Cu3AsSe4 [I-42m], substitutional silver impurity at the copper site (site 2 of 2), substituted fraction x = 1/12; DFT (r2SCAN); density of states within about 0.4 eV of the Fermi level 0.349 states/eV per atom
Rh5In6 [Immm], (001) facet, 13.6 Å thick; hybrid DFT (HSE06); calculated band gap 0.00 eV
Hf12Te3S [P1]; DFT (r2SCAN); volume 21.2 Å³ per atom
Ba3AlO [Pm-3m]; MACE-MPA-0 (machine-learned potential); volume 33.0 Å³ per atom
Pt2Cu3Al2 [R3m], neutral Al vacancy (next to 6 Al, 3 Cu and 3 Pt), 28-atom cell, from the pure elements; DFT-PBEsol; defect formation energy 1.46 eV
CoNi3Si4 [Pmc2_1]; DFT-PBEsol; volume 11.7 Å³ per atom
HfGe2BiO8, (100)-oriented film, ~10 Å thick; DFT-PBEsol; density of states within about 0.2 eV of the Fermi level 0.207 states/eV per atom
RbInSbH [R3m]; hybrid DFT (HSE06); volume 30.9 Å³ per atom
MoPt8 [I4/mmm], (100) surface, 8.3 Å film; DFT (LDA) (remark: doubtful: it includes the strain energy of another functional's geometry); surface energy 2.70 J/m²
c-BAs; DFT (LDA); volume 13.2 Å³ per atom [lab value: volume = 13.63 Å³/atom (diffraction)]
CsRb2Ag3Sb2 [R-3m]; DFT-PBEsol; volume 33.2 Å³ per atom
TiV4Mo [Cmmm]; DFT (LDA); density of states within about 0.4 eV of the Fermi level 1.357 states/eV per atom
Ti2V3Si4 [P2_1/c], (010) facet, 12.8 Å thick; DFT (r2SCAN); density of states within about 0.2 eV of the Fermi level 0.579 states/eV per atom
SrCaCu2Cl8 [I422]; DFT-PBEsol; energy of formation -1.47 eV per atom
Rb2NiCl5 [I4mm], (100) surface, 14.1 Å film; hybrid DFT (HSE06); electron affinity 5.79 eV
LaMnFeSi2 [I-4m2], neutral Fe vacancy, 25-atom cell, from the pure elements; DFT-PBEsol; defect formation energy 2.15 eV
Pb3CdSeTe3 [Amm2], substitutional aluminum impurity at the lead site (next to 2 Se and 4 Te), substituted fraction x = 1/12; DFT (r2SCAN); calculated widest gap near the Fermi level 0.244 eV; calculated gap between filled and empty levels 0.000 eV
MgPtPd4 [Cmmm], (010) facet, 17.4 Å thick; HISS; calculated band gap 0.00 eV
La2PtAl6Si4 [R-3m], Sn substituting for Si (site 1 of 2), 1 in 16; DFT (r2SCAN); lattice constant a 4.207 Å; lattice constant c 53.33 Å; mean distance from the doped site to its 4 nearest neighbours 2.681 Å; change in volume per atom 1.068 %
Pd13Al9 [P-3m1], substitutional tin impurity at the aluminum site (site 1 of 3), substituted fraction x = 1/18; SOGGA (remark: doubtful: it includes the strain energy of another functional's geometry); substitution energy 0.56 eV
Pt2Pd2Sn, (100)-oriented film, film thickness ca. 9 Å, Miller indices {100} in the underlying tetragonal lattice, Co substitution at the outermost Pd positions; vdW-DF-C09; net moment 0.30 μB per atom
IrSnTe4 [C2/m], (010) facet, 6.1 Å thick; DFT (r2SCAN) (remark: doubtful: it includes the strain energy of another functional's geometry); surface energy 0.60 J/m²
Mo3VS6Se2 [Imm2], substitutional tellurium impurity at the selenium site, substituted fraction x = 1/4; r²SCAN-L (remark: doubtful); density of states within about 0.4 eV of the Fermi level 0.353 states/eV per atom
Ba2Bi [I4/mmm], substitutional tin impurity at the bismuth site, substituted fraction x = 1/10; hybrid DFT (HSE06); substitution energy 0.77 eV
LiCl, (110)-oriented film, ca. 12 Å thick, outermost lithium exchanged for sodium; DFT (r2SCAN); ionization potential 5.36 eV
NbCu2Zn3 [P4/mmm]; hybrid DFT (HSE06); density of states within about 0.4 eV of the Fermi level 0.294 states/eV per atom
Sn2Se3 [R-3c]; hybrid DFT (HSE06) (remark: doubtful: it includes the strain energy of another functional's geometry); energy of formation -0.26 eV per atom
Zr4InGeN2 [P-6m2], (11-20) surface, 4.9 Å film; hybrid DFT (HSE06) (remark: doubtful: it includes the strain energy of another functional's geometry); surface energy 1.71 J/m²
BaGa [P6_3/mmc], (11-20) facet, 14.0 Å thick; PET-MAD-S 1.6 (machine-learned potential); surface energy 0.61 J/m²
TaPt2 [Cmcm], (001) facet, 11.8 Å thick; DFT (r2SCAN); work function 4.96 eV
epsilon-TiO, substitutional lanthanum impurity at the titanium site (6-fold site), substituted fraction x = 1/18; DFT (r2SCAN); density of states within about 0.4 eV of the Fermi level 0.148 states/eV per atom
Ru6IrAg [P4/mmm], neutral Ir-on-Ag antisite, 32-atom cell, from the pure elements; DFT (r2SCAN); defect formation energy -2.38 eV